DFT results

When Mn2IrIn (space group #216) is calculated with DFT-PBEsol, the DOS within ~0.2 eV of E_F is 0.697 states/eV per atom, the average v_F is 3.526 10⁵ m/s, the near-E_F spin polarization is -7.08 % and the maximum local spin moment is 3.478 Bohr magnetons.
We ran DFT-HSE06 on WSi3C4 (space group #160) and found that its DOS within ~0.2 eV of E_F is 0.128 states/eV per atom.
When CrPd2Rh (space group #123) (same cell size and shape as CrNi2Rh) is calculated with DFT-r2SCAN, the DOS within ~0.2 eV of E_F is 1.084 states/eV per atom, the average v_F is 3.552 10⁵ m/s, the near-E_F spin polarization is 36.08 % and the maximum local spin moment is 2.657 Bohr magnetons.
We ran r²SCAN+rVV10 on Mo2GaC MAX phase ([11-20] axis strained uniaxially by +0.75%) and found that its DOS within ~0.2 eV of E_F is 0.538 states/eV per atom.
When Cr4AuGeC2 (space group #187) is calculated with rMS-RPBEl, the DOS within ~0.2 eV of E_F is 0.878 states/eV per atom.
We ran vdW-DF3-opt2 on Pd2AuAgSn4 (space group #164) and found that its DOS within ~0.2 eV of E_F is 0.380 states/eV per atom.
When B19 VPt (space group #51) (uniaxial ε_[100] = +3.6%, ε_⊥ = 0) is calculated with DFT (LDA) (remark: doubtful: the average over energy may be far from the value at the Fermi level itself, and can even change the other way), the DOS within ~0.2 eV of E_F is 0.993 states/eV per atom.
We ran BEEF-vdW on Zr3NbAl2C2 (space group #156) (ε_biax = +1% in the (0001) plane) and found that its DOS within ~0.2 eV of E_F is 0.389 states/eV per atom, its energy relative to the unstrained structure is 2.600 meV per atom and its average in-plane stress (σ_xx + σ_yy)/2 (tensile > 0) is 2.550 GPa.
We ran OFR2 on Ta2GaSe2 (space group #166) (ε_biax = +1.5% in the (0001) plane) and found that its DOS within ~0.2 eV of E_F is 0.456 states/eV per atom.
When CsNaBi3 (space group #69) is calculated with DFT-r2SCAN, the DOS within ~0.2 eV of E_F is 0.320 states/eV per atom.
When Cu3Ga2Sn (space group #38) is calculated with BEEF-vdW, the DOS within ~0.2 eV of E_F is 0.364 states/eV per atom.
We ran optB88-vdW on TiSnTaS6 (space group #156) (uniaxial ε_[11-20] = +1%, ε_⊥ = 0) and found that its DOS within ~0.2 eV of E_F is 0.317 states/eV per atom, its energy relative to the unstrained structure is 1.013 meV per atom and its stress along the uniaxial loading direction (positive for tension) is 1.407 GPa.
When GdNiO2 (space group #123) is calculated with r²SCAN+SOC, the DOS within ~0.2 eV of E_F is 0.121 states/eV per atom, the maximum local spin moment is 6.731 Bohr magnetons and the magnitude of the largest atomic orbital magnetic moment is 0.060 Bohr magnetons.
We ran DFT (LDA) on TaCo2Al5 (space group #139) and found that its DOS within ~0.2 eV of E_F is 0.205 states/eV per atom.
We ran DFT-PBEsol on Ba2IrO4 (space group #139) and found that its DOS within ~0.2 eV of E_F is 0.522 states/eV per atom.
When Mn2AlB2 MAB phase (ε_biax = +1.2% in the (100) plane) is calculated with DFT-r2SCAN, the DOS within ~0.2 eV of E_F is 0.325 states/eV per atom, the near-E_F spin polarization is 68.13 % and the maximum local spin moment is 0.549 Bohr magnetons. When unstrained Mn2AlB2 (Cmmm) is measured, the ordered moment is 0.71 μB (for Mn, 1.6 K, neutron powder diffraction).